Calculated properties

InGaN2 in Pmc21, neutral Ga vacancy, 32-atom cell by GGA-PBE → mean outward shift of the defect site's first shell of neighbours 0.273 Å, largest shift of a host atom 0.319 Å
trigonal ScInGaN₃ (112̄0) in No. 156, 7.9 Å thick by GGA-PBEsol → mean distance to the nearest neighbour 2.107 Å, distance between the film's outermost nuclei 6.547 Å, shortest distance between two atoms 2.002 Å
trigonal Hg₃S₂Te in No. 156, substitutional Mn impurity at the Hg site (Mn_Hg) (next to 3 S and 1 Te), 1 of 12 replaced by rVV10 (remark: doubtful: the moment doesn't fit the electron count, so bands are partly filled on this k-mesh) → net spin moment of the cell 4.788 μB, largest spin moment on one atom 4.154 μB
hexagonal BAs in No. 194, two-dimensional crystal, N = 2 layers by rev-vdW-DF2 → mean distance to the nearest neighbour 1.958 Å, height between the outermost atoms 3.736 Å, mean spacing of the layers 3.726 Å
trigonal CdZnSeTe (112̄0) in No. 156, 8.6 Å thick by GGA-PBEsol → surface energy 0.29 J/m²
hexagonal YNiAl (101̄0) in No. 189, 6.0 Å thick by PET-OMat-S (machine-learned potential) → surface energy 1.38 J/m²
InTe in R3m, sheet, 1 layer by HSE06@PBE → computed band gap 2.22 eV; vs experimental value: InTe (P63/mmc): band gap = 1.8 eV (film, 2 layers, scanning tunnelling spectroscopy)
IrV, (110) film, about 8 Å thick, with Pt for the outermost Ir by DFT-LDA → magnetic moment 0.00 μB per atom
ε-InSe in No. 187, neutral In vacancy defect (Vac_In) (site 2 of 2), cell size N_atoms = 32 by PBE+D3(BJ) → mean outward shift of the defect site's first shell of neighbours -0.747 Å, largest shift of a host atom 1.347 Å
rutile VO₂ in No. 136 by GGA-PBE → density of states within about 0.2 eV of the Fermi level 0.784 states/eV per atom
trigonal GaAlNP (112̄0) in No. 156, 5.3 Å thick by DFT-LDA → ionization energy 5.61 eV
CdZnO2 in P4/mmm, (110) surface, 6.8 Å film by PW91 → density of states within about 0.2 eV of the Fermi level 0.046 states/eV per atom
chalcopyrite AgInSe₂, neutral In vacancy defect (Vac_In), 32-atom host supercell, chemical potentials taken from the elemental phases by GGA-PBEsol → formation energy 3.29 eV
InSb-I, neutral native Sb interstitial (Sbᵢ), 32-site supercell, μ_Sb at the Sb-rich limit by SevenNet-0 (machine-learned potential) → formation energy 1.71 eV
tetragonal BaTeO₄ in No. 88 by SevenNet-0 (machine-learned potential) → volume 17.9 Å³ per atom; vs experimental value: BaTeO4 (P21/c): volume = 16.71 Å³/atom (295 K, diffraction)
monoclinic InGa₃As₂Sb₂ in No. 6, neutral As vacancy defect (Vac_As) (next to 3 Ga and 1 In), cell size N_atoms = 32 by PBE+D3(BJ) → density of states within about 0.4 eV of the Fermi level 0.192 states/eV per atom
monoclinic Co₅AgPd in No. 11 by EAM (force field) → bulk modulus 168 GPa
monoclinic ScAlN₂ (100) in No. 12, 6.6 Å thick by GGA-PBE → ionization energy 3.99 eV
rhombohedral Bi in R-3m, (10-11) surface, 7.5 Å film by optB86b-vdW (remark: doubtful) → work function 4.50 eV; vs experimental value: Bi (R-3m): work function = 4.17 eV (mean of literature values, contact potential)
trigonal ZnCd₅Te₆ in No. 157, neutral Zn antisite on the Cd site (Zn_Cd) (site 2 of 2), cell size N_atoms = 36 by AM05 → computed widest gap near the Fermi level 0.941 eV, computed gap between filled and empty levels 0.941 eV
VCrBr₆, two-dimensional crystal by GGA-PBE (remark: doubtful) → magnetic moment 0.62 μB per atom
Mg2CdZnO4 in P4mm by MACE-MPA-0 (machine-learned potential) → shear modulus (Hill average) 47.79 GPa, Young's modulus (Hill average) 126.6 GPa, elastic constant C11 267.8 GPa, elastic constant C12 79.54 GPa, elastic constant C13 109.6 GPa, elastic constant C33 103.8 GPa
YScInN3, (010) film, about 7 Å thick (on the ordered crystal's own axes), with Lu for the outermost Y by GGA-PBE → mean distance to the nearest neighbour 2.281 Å, height between the outermost atoms 4.722 Å, distance from a replaced site to the nearest atom of the rest of the film 2.254 Å
orthorhombic PdNiGe₂ (100) in No. 31, 5.3 Å thick by GGA-PBEsol → mean distance to the nearest neighbour 2.355 Å, distance between the film's outermost nuclei 3.555 Å, shortest distance between two atoms 2.298 Å